Calculated properties

We ran r²SCAN on LuWC2 (R-3m) and found that its E_f is -0.37 eV atom⁻¹. We ran r²SCAN on AuSb (Fm-3m) and found that its magnetic moment per atom is 0.00 μB per atom. When LiCaGe2 (Pnma) is calculated with r²SCAN+rVV10, the largest principal value of ω_p is 3.79 eV and the maximum-to-median ratio of the three principal plasma frequencies is 1.7. When ThSnS (I4/mmm) is calculated with r²SCAN, the mean atomic volume is 24.9 Å³/atom. When HfTe (P-6m2) (wavelength: 633, thickness: 10) is calculated with r²SCAN+D4, the reflectivity at 633 nm is 46 %, the plasmonic quality factor −ε_1/ε_2 at 633 nm is 0.00, the L* is 72, the a* value is 2, the yellowness (b*) is -2 and the metric chroma (C*) is 3. When HgBr2 (Cmc21) is calculated with r²SCAN, averaged at 300 K, the ⟨m_h*⟩ is 1.87 m₀. When LiBiO3 (R-3) is calculated with r²SCAN, the high-frequency relative permittivity is 4.48, the min. optical phonon freq. is 91 cm^-1, the highest zone-centre phonon wavenumber with the longitudinal-optical (LO) correction is 602 cm^-1 and the Li vibrational wavenumber (in phase with its own images) is 278 cm^-1. When Rb2Na3(CN2)2(N3) (Fmmm) is calculated with PBEsol (remark: without LO-TO splitting), the maximum zone-center phonon frequency (no LO-TO splitting) is 2150 cm^-1. Experiment gives K2Al2Sb2O7 (P-3m1) a volume of 17.00 Å³/atom (293 K, diffraction). We ran PBEsol on K2Al2Sb2O7 (R-3m) and found that its mean atomic volume is 17.9 Å³/atom. When LiCeBr4F (I-4) is calculated with r²SCAN+rVV10, the density is 4.01 g/cc, the energy above the lowest-energy combination of other phases is 76 meV/atom and the E_coh is 3.93 eV atom⁻¹. When Zr7Mo (Im-3m) is calculated with PBE, the mean atomic volume is 21.6 Å³/atom. When Ti4CCl4 (P-3m1) is calculated with r²SCAN, from the optical spectrum, the ω_p,intra is 1.92 eV.